DFT results

[PBEsol] LaNi2P2 [I4/mmm] (remark: without LO-TO splitting): highest-frequency Γ mode without LO–TO splitting = 331 cm-1
[PBEsol] FeMgO₂ [R3̄m, rhombohedral] (remark: without LO-TO splitting): highest-frequency Γ mode without LO–TO splitting = 541 cm-1
[PET-OMat-S+D3(BJ) (machine-learned potential)] Ga₃PAsSb [Cm, monoclinic] (remark: without LO-TO splitting): highest-frequency Γ mode without LO–TO splitting = 347 cm-1
[MACE-MPA-0 (machine-learned potential)] CuRuTaTi [F4̄3m, cubic], at p = 2 GPa (remark: without LO-TO splitting): highest-frequency Γ mode without LO–TO splitting = 217 cm-1
[rigid-ion Morse (force field)] Zr₂SrBaO₆ [I4̄2m, tetragonal] (remark: without LO-TO splitting): highest-frequency Γ mode without LO–TO splitting = 943 cm-1
[r²SCAN] MoCaSr₂O₆ [Fm3̄m, cubic] (remark: without LO-TO splitting): highest-frequency Γ mode without LO–TO splitting = 855 cm-1
[r²SCAN] AlInPAs [R3m, rhombohedral], +3% biaxial strain parallel to (0001) (remark: without LO-TO splitting): highest-frequency Γ mode without LO–TO splitting = 359 cm-1
[LDA] GaLiO₂ [P6₃/mmc, hexagonal] (remark: without LO-TO splitting): highest-frequency Γ mode without LO–TO splitting = 971 cm-1
[vdW-DF2] CdI2-type HfS₂ (remark: without LO-TO splitting): highest-frequency Γ mode without LO–TO splitting = 317 cm-1 [expt.: highest zone-centre phonon 340.2 cm⁻¹ (1T, 300 K, Raman scattering)]
[AM05] Li₂CSe₃ [P6₃/mcm, hexagonal] (remark: without LO-TO splitting): highest-frequency Γ mode without LO–TO splitting = 747 cm-1
[MACE-MPA-0 (machine-learned potential)] GaBP₂ [P3m1, trigonal] (remark: without LO-TO splitting): highest-frequency Γ mode without LO–TO splitting = 517 cm-1
[PET-OMAD-S+D3(BJ) (machine-learned potential)] Cd2Zn2S3Se [Pm] (remark: without LO-TO splitting): highest-frequency Γ mode without LO–TO splitting = 330 cm-1
[PBE+D3(BJ)] MoWSe₄ [P6̄m2, hexagonal] (remark: without LO-TO splitting): highest-frequency Γ mode without LO–TO splitting = 349 cm-1
[LDA] Ga₄P₃As [P4̄m2, tetragonal], -0.8% biaxial strain parallel to (001) (remark: without LO-TO splitting): highest-frequency Γ mode without LO–TO splitting = 384 cm-1
[r²SCAN] ZrSnO₃ [R3m, rhombohedral], +1% (0001) biaxial strain, out-of-plane dimension fixed (remark: without LO-TO splitting): highest-frequency Γ mode without LO–TO splitting = 563 cm-1
[PBEsol] SrCdAsBr [Pmm2], on the lattice of SrCdAsI (remark: without LO-TO splitting): highest-frequency Γ mode without LO–TO splitting = 241 cm-1